With r²SCAN, we obtain for La2ZrO5 [Pnma] a high-frequency dielectric constant of 4.97, a lowest Γ-point optical vibrational wavenumber of 48 cm⁻¹ and a highest Γ-point phonon frequency including LO–TO splitting of 613 cm⁻¹.
Calculations on scheelite-type BaWO4 [I41/a] with r²SCANh yield a high-frequency dielectric constant of 3.17, a lowest Γ-point optical vibrational wavenumber of 63 cm⁻¹ and a highest Γ-point phonon frequency including LO–TO splitting of 955 cm⁻¹.
With HSE, we obtain for Mg4Mo2O9 [P-3c1] a high-frequency dielectric constant of 4.51, a lowest Γ-point optical vibrational wavenumber of 75 cm⁻¹ and a highest Γ-point phonon frequency including LO–TO splitting of 802 cm⁻¹.
With HSE06, on the structure from r²SCAN+U, we obtain for ZnV2O4 [I41/a] a high-frequency dielectric constant of 4.55.
With r²SCAN0, we obtain for Sr2Sc2(B2O5)(BO3)2 [P-1] a high-frequency dielectric constant of 2.93, a lowest Γ-point optical vibrational wavenumber of 70 cm⁻¹ and a highest Γ-point phonon frequency including LO–TO splitting of 1538 cm⁻¹.
Calculations on CaMg3(CO3)4 [R32] with r²SCAN yield a high-frequency dielectric constant of 2.64, a lowest Γ-point optical vibrational wavenumber of 62 cm⁻¹, a highest Γ-point phonon frequency including LO–TO splitting of 1622 cm⁻¹ and a mean polar phonon frequency of 116 cm⁻¹.
Calculations on Dy3GaO6 [Cmc21] with r²SCAN0 yield a high-frequency dielectric constant of 3.56, a lowest Γ-point optical vibrational wavenumber of 77 cm⁻¹ and a highest Γ-point phonon frequency including LO–TO splitting of 715 cm⁻¹.
With HSE06, on the structure from r²SCAN+U, we obtain for CaFe3Ti4O12 [Im-3] a high-frequency dielectric constant of 5.78.
Calculations on Li3SbO4 [P2/c] with r²SCANh yield a high-frequency dielectric constant of 3.17, a lowest Γ-point optical vibrational wavenumber of 137 cm⁻¹ and a highest Γ-point phonon frequency including LO–TO splitting of 780 cm⁻¹.
Calculations on LuP3O9 [Cc] with r²SCAN yield a high-frequency dielectric constant of 2.47, a lowest Γ-point optical vibrational wavenumber of 61 cm⁻¹, a highest Γ-point phonon frequency including LO–TO splitting of 1332 cm⁻¹ and a mean polar phonon frequency of 220 cm⁻¹.
Calculations on MgVO2 [R-3m] with HSE06, on the structure from r²SCAN+U yield a high-frequency dielectric constant of 4.11.
Calculations on Be3Si9B36C [R3m] with r²SCAN yield a high-frequency dielectric constant of 8.74, a lowest Γ-point optical vibrational wavenumber of 180 cm⁻¹, a highest Γ-point phonon frequency including LO–TO splitting of 1109 cm⁻¹ and a mean polar phonon frequency of 339 cm⁻¹.
Experimentally, Si3N4 (P63/m) has an electronic permittivity of 4. With HSE, we obtain for beta-Si3N4 a high-frequency dielectric constant of 3.93, a lowest Γ-point optical vibrational wavenumber of 183 cm⁻¹ and a highest Γ-point phonon frequency including LO–TO splitting of 1155 cm⁻¹.
Calculations on MgZn2S3 [Cmc21] with HSEsol yield a high-frequency dielectric constant of 4.67, a lowest Γ-point optical vibrational wavenumber of 74 cm⁻¹ and a highest Γ-point phonon frequency including LO–TO splitting of 400 cm⁻¹.
Measurements on ZrO2 (phase not stated) find an electronic permittivity of 4.8 (from refractive index squared). Calculations on anatase-type ZrO2 [I41/amd] with r²SCANh yield a high-frequency dielectric constant of 3.90, a lowest Γ-point optical vibrational wavenumber of 139 cm⁻¹ and a highest Γ-point phonon frequency including LO–TO splitting of 803 cm⁻¹.
With HSE, we obtain for TlAs3O8 [C2/c] a high-frequency dielectric constant of 3.12, a lowest Γ-point optical vibrational wavenumber of 14 cm⁻¹ and a highest Γ-point phonon frequency including LO–TO splitting of 927 cm⁻¹.
In experiments on LiNbO3 (R3c), the electronic permittivity is 4.5 (single crystal, at 1060 nm, square of refractive index at 1.06 um). Calculations on trigonal LiNbO3 with HSE yield a high-frequency dielectric constant of 4.52, a lowest Γ-point optical vibrational wavenumber of 154 cm⁻¹ and a highest Γ-point phonon frequency including LO–TO splitting of 915 cm⁻¹.
With HSE, we obtain for KTbPdO3 [C2/m] a high-frequency dielectric constant of 4.27, a lowest Γ-point optical vibrational wavenumber of 74 cm⁻¹ and a highest Γ-point phonon frequency including LO–TO splitting of 799 cm⁻¹.
With HSE06, on the structure from r²SCAN, we obtain for Bi2FeS4 [Pnma] a high-frequency dielectric constant of 10.36.
With r²SCANh, we obtain for Tl3TaO4 [P63/m] a high-frequency dielectric constant of 3.95, a lowest Γ-point optical vibrational wavenumber of 15 cm⁻¹ and a highest Γ-point phonon frequency including LO–TO splitting of 774 cm⁻¹.
Calculations on Sr4GaON3 [Pbca] with r²SCAN yield a high-frequency dielectric constant of 5.21, a lowest Γ-point optical vibrational wavenumber of 24 cm⁻¹, a highest Γ-point phonon frequency including LO–TO splitting of 707 cm⁻¹ and a mean polar phonon frequency of 103 cm⁻¹.
Experimentally, GeO2 (P42/mnm) has an electronic permittivity of 4.4 (along c). With HSE, we obtain for rutile GeO2 a high-frequency dielectric constant of 3.83, a lowest Γ-point optical vibrational wavenumber of 173 cm⁻¹ and a highest Γ-point phonon frequency including LO–TO splitting of 866 cm⁻¹.
With r²SCAN0, we obtain for X1-La2SiO5 a high-frequency dielectric constant of 3.32, a lowest Γ-point optical vibrational wavenumber of 86 cm⁻¹ and a highest Γ-point phonon frequency including LO–TO splitting of 1058 cm⁻¹.
With r²SCANh, we obtain for Ti2SnO6 [P42/mnm] a high-frequency dielectric constant of 5.39, a lowest Γ-point optical vibrational wavenumber of -53 cm⁻¹ and a highest Γ-point phonon frequency including LO–TO splitting of 811 cm⁻¹.
Calculations on Sr5Cr2N7 [P-1] with r²SCAN yield a high-frequency dielectric constant of 5.70, a lowest Γ-point optical vibrational wavenumber of 86 cm⁻¹, a highest Γ-point phonon frequency including LO–TO splitting of 877 cm⁻¹, a wavenumber of the lowest infrared-active vibration of 89 cm⁻¹ and a zero-frequency birefringence of 0.542.
Calculations on Hf2TiO6 [P42/mnm] with r²SCANh yield a high-frequency dielectric constant of 4.81, a lowest Γ-point optical vibrational wavenumber of 70 cm⁻¹ and a highest Γ-point phonon frequency including LO–TO splitting of 818 cm⁻¹.
With r²SCAN, we obtain for KTaO(P2O7) [P21/c] a high-frequency dielectric constant of 2.63, a lowest Γ-point optical vibrational wavenumber of 31 cm⁻¹ and a highest Γ-point phonon frequency including LO–TO splitting of 1324 cm⁻¹.
With r²SCANh, we obtain for MoSb14O24 [P1] a high-frequency dielectric constant of 3.87, a lowest Γ-point optical vibrational wavenumber of 26 cm⁻¹ and a highest Γ-point phonon frequency including LO–TO splitting of 981 cm⁻¹.
With r²SCAN, we obtain for Cu2BeSiTe4 [I-4] a high-frequency dielectric constant of 10.47.
With r²SCAN, we obtain for In2Si2O7 [C2/m] a high-frequency dielectric constant of 3.22, a min. optical phonon freq. of 110 cm⁻¹ and a highest Γ-point phonon frequency including LO–TO splitting of 1213 cm⁻¹.
Calculations on AgHg2AlS4 [I-42m] with HSE yield a high-frequency dielectric constant of 6.18, a lowest Γ-point optical vibrational wavenumber of 30 cm⁻¹ and a highest Γ-point phonon frequency including LO–TO splitting of 450 cm⁻¹.
Calculations on olivine-type Ca2SiSe4 with HSE yield a high-frequency dielectric constant of 4.51, a lowest Γ-point optical vibrational wavenumber of 32 cm⁻¹ and a highest Γ-point phonon frequency including LO–TO splitting of 466 cm⁻¹.